First-principles data

We ran r2SCAN on Li₂MgGeO₄ [Pmn2₁, no. 31] and found that its electronic dielectric constant is 2.81, its frequency of the lowest-lying optic mode at the zone centre is 125 cm^-1, its top of the phonon spectrum at Γ with the LO–TO correction applied is 822 cm^-1, its frequency of the softest polar mode is 268 cm^-1 and its Δn(0) is 0.21.
We ran r2SCAN on Na₄LiAuBi₂ [P6̄m2, no. 187] and found that its V/N is 27 Å³/atom.
We ran r2SCAN+rVV10 on PdIBr [I4₁, no. 80] and found that its calculated smallest direct gap is 0.54 eV.
We ran r2SCAN+rVV10, for the best-conducting or the mean polarisation on Zr2CH2 [P-3m1] and found that its energy of the first plasmon for the polarisation of highest conductivity or averaged over polarisations is 19.69 eV.
We ran PBE on Tl₂ScSe₂ [R3̄m, no. 166] and found that its calculated band gap is 0.0 eV.
We ran r2SCAN+rVV10 on NaBe₄P₃ [R3̄m, no. 166] and found that its V/N is 14 Å³/atom.
We ran r2SCAN+rVV10 on HgI₄ [C2/c, no. 15] and found that its theoretical density is 5.60 g cm⁻³, its cohesive energy is 1.44 eV/atom and its DOS at E_F is 0.18 per eV per atom.
We ran HSE06 on Ga₃IrTeS₂ [Cm, no. 8] and found that its calculated smallest direct gap is 2.38 eV.
We ran r2SCAN on KPd₂Se₃ [P3̄m1, no. 164] and found that its V/N is 26 Å³/atom.
In the lab, PbLuCuS3 (phase not stated) shows a density of 7.124 g/cm³ (orthorhombic, calculated from X-ray cell). When PbLuCuS₃ [Cmcm, no. 63] is calculated with r2SCAN+rVV10, the theoretical density is 7.28 g cm⁻³, the energy relative to competing phases is -20 meV atom⁻¹ and the cohesive energy is 4.80 eV/atom.
As measured, Rb2ZrCl6 (Fm-3m) has a volume of 29.29 Å³/atom (diffraction). When vacancy-ordered double perovskite Rb2ZrCl6 [Fm-3m] is calculated with r2SCAN+rVV10, the V/N is 28 Å³/atom.
When YBiV2O8 [I-4] is calculated with r2SCAN, the V/N is 12 Å³/atom.